Within SevenNet-l3i5 (machine-learned potential), PbSi5Ge6 [P3m1] (-2% uniaxial strain along [0001]) is found to have a cell volume per atom of 23.4 Å^3/atom. Within HSE06@PBE, wurtzite zinc monosulfide (started as wurtzite) is found to have a computed VBM–CBM gap of 3.21 eV. Experimentally, it has a band gap of 3.91 eV (2H, 2 K, gap at Gamma). Within GGA-PBE, rocksalt zirconium(III) nitride is found to have an average DOS within approximately ±0.2 eV of the Fermi level of 0.335 states/eV per atom, an average electron speed at the Fermi level of 10.19 10⁵ m/s, a shear modulus (VRH average) of 149.8 GPa, an aggregate Young's modulus Y (VRH) of 375.4 GPa, a single-crystal elastic constant C11 of 538.8 GPa and a single-crystal elastic constant C12 of 111.4 GPa. Experiment gives it a shear modulus of 157 GPa (cubic rocksalt), a Young's modulus of 510 GPa (fcc), a C11 of 471 GPa (295 K, neutron scattering) and a C12 of 88 GPa (295 K, neutron scattering). h-boron nitride (-1.5% biaxial strain in the (0001) plane) was studied in rev-vdW-DF2, where its cell volume per atom equals 8.7 Å^3/atom. When unstrained BN (P63/mmc) is measured, the volume is 9.04 Å³/atom (diffraction). C1b SnPtMn (+2% biaxial strain in the (111) plane, other dimensions held) was studied in GGA-PBE, where its average DOS within approximately ±0.2 eV of the Fermi level equals 0.636 states/eV per atom, its average electron speed at the Fermi level equals 5.195 10⁵ m/s, its spin polarization P close to the Fermi level equals -23.67 % and its maximum local spin moment equals 3.744 μB. In experiments on unstrained SnPtMn (cubic half-Heusler, F-43m), the ordered moment is 3.52 μB (for Mn, 2 K, powder neutron diffraction). Within GGA-PBEsol, ZnNi2TiSr [Amm2] (-1% biaxial strain in the (001) plane) is found to have a cell volume per atom of 17.6 Å^3/atom. CdSnSTe [R3m] was studied in rev-vdW-DF2, where its formation energy from the elements equals -0.41 eV atom⁻¹. Ga3AlN3Sb [P3m1] was studied in PET-OMAD-S (machine-learned potential), where its formation energy from the elements equals -0.37 eV atom⁻¹. TiTa4VC4 [C2/m] was studied in GGA-PBEsol, where its a equals 14.59 Å, its unit-cell parameter b equals 3.083 Å, its c-axis length equals 5.341 Å, its theoretical density equals 12.12 g/cc, its ⟨dNN⟩ equals 2.138 Å and its β (conventional cell) equals 97.00 degrees. Within GGA-PBE, Mg4As2S [P-6m2] (P-6m2 order with 50% unlike pairs) is found to have an average DOS within approximately ±0.4 eV of the Fermi level of 0.247 states/eV per atom and a relative energy taking the P-6m2 atomic ordering with 100% unlike-species pairs as zero of 106.8 meV per atom. Within DFT-LDA, BiSbS3 [Immm] (remark: doubtful: it relaxed to a cell whose proportions differ from the given one's by over 8%) is found to have a cell volume per atom of 23.6 Å^3/atom. Within GGA-PBEsol, ZrTaC2 [P4/mmm] is found to have an a of 3.221 Å, a c-axis length of 4.529 Å, a theoretical density of 10.47 g/cc and a ⟨dNN⟩ of 2.265 Å. cesium trichlorogermanate (CsGeCl3) [R3m] was studied in GGA-PBE (remark: doubtful), where its average high-frequency dielectric constant equals 5.315 and its long-wavelength refractive index n∞ averaged over polarisation directions equals 2.305. Within HSE06 hybrid DFT, alpha-quartz silicon(IV) oxide [P3221] (+2% biaxial strain in the (0001) plane) is found to have a computed VBM–CBM gap of 7.37 eV. Experimentally, unstrained SiO2 (quartz, P3121) has a band gap of 9.0 eV (approximate). Within GGA-PBE, hafnium(IV) oxide (HfO2) [C2/m] (+1.6% biaxial strain in the (100) plane) is found to have a cell volume per atom of 14.9 Å^3/atom. Experimentally, unstrained HfO2 (P21/c) has a volume of 11.53 Å³/atom (diffraction). TiCoF6 [Fm-3m] was studied in AM05 (remark: not the ground state), where its average DOS within approximately ±0.2 eV of the Fermi level equals 0.815 states/eV per atom, its spin polarization P close to the Fermi level equals -100 % and its maximum local spin moment equals 2.717 μB. zincblende aluminium antimonide (-3.6% biaxial strain in the (001) plane, other dimensions held) was studied in PET-MAD-S 1.6+D3(BJ) (machine-learned potential), where its strain energy Es equals 28.77 meV per atom and its direction-averaged in-plane stress σip (positive for tension) equals -4.758 GPa. Within rigid-ion Morse (force field), SnTiBa2O6 [Fm-3m] is found to have a cell volume per atom of 13.4 Å^3/atom. Within GGA-PBE, Ni [Fm-3m] is found to have a compression modulus of 196 GPa. In experiments on Ni (Fm-3m), the bulk modulus is 176 GPa (fcc, polycrystal). Within r2SCAN meta-GGA, LuFe2O4 [R-3m] (no spin) (remark: doubtful: it includes the strain energy of another functional's geometry) is found to have a ΔE relative to the FM-initialized calculation of 1707 meV per Fe atom. Within HSE06@PBE, M'-LuTaO4 [P2/c] (at 5 GPa) is found to have a computed VBM–CBM gap of 6.03 eV. FeRe3SmGe2 [Pnnm] was studied in GGA-PBE, where its a equals 7.432 Å, its unit-cell parameter b equals 15.50 Å and its c-axis length equals 4.086 Å. Within GGA-PBE, PtNi6CuAl8 [Pmmm] is found to have an average DOS within approximately ±0.4 eV of the Fermi level of 0.347 states/eV per atom. CrMg2SeO8 [Amm2] was studied in PET-OMat-S (machine-learned potential), where its cell volume per atom equals 12.7 Å^3/atom. A nanosheet of gallium monosulfide (GaS) (on the lattice of GaSe) was studied in PET-OMAD-S (machine-learned potential), where its lowest q = 0 optical phonon frequency ν_opt (minus sign if imaginary) equals 68.75 cm⁻¹. Within GGA-PBEsol, molybdenum diphosphide (MoP2) [C2/m] is found to have an average distance from the Mo site to its 11 nearest neighbors of 2.659 Å. MoWS3Se [P3m1] (-1.5% uniaxial strain along [1-100]) was studied in PET-OMat-S+D3(BJ) (machine-learned potential), where its strain energy Es equals 2.689 meV per atom and its uniaxial stress (tension positive) equals -3.146 GPa. Within GGA-PBE, MnVN2 [R-3m] (-3% uniaxial strain along [11-20]) is found to have an average DOS within approximately ±0.2 eV of the Fermi level of 0.702 states/eV per atom, an average electron speed at the Fermi level of 3.550 10⁵ m/s, a spin polarization P close to the Fermi level of 8.74 %, a maximum local spin moment of 2.573 μB, a strain energy Es of 9.648 meV per atom and a uniaxial stress (tension positive) of -11.58 GPa. Within r2SCAN meta-GGA, Nb2TaN3 [P-6m2] is found to have a cell volume per atom of 10.8 Å^3/atom. Within DFT-LDA, MnPtNi6 [P4/mmm] is found to have an average DOS within approximately ±0.2 eV of the Fermi level of 1.737 states/eV per atom, a spin polarization P close to the Fermi level of -14.03 % and a maximum local spin moment of 2.721 μB. Within SevenNet-l3i5 (machine-learned potential), clinoenstatite (MgSiO3) [P21/c] (+1.6% biaxial strain in the (010) plane) is found to have a strain energy Es of 3.475 meV per atom and a direction-averaged in-plane stress σip (positive for tension) of 3.110 GPa. ordered GeSe0.25Te0.75 [C2/m] was studied in PET-OMAD-S (machine-learned potential), where its formation energy from the elements equals -0.12 eV atom⁻¹.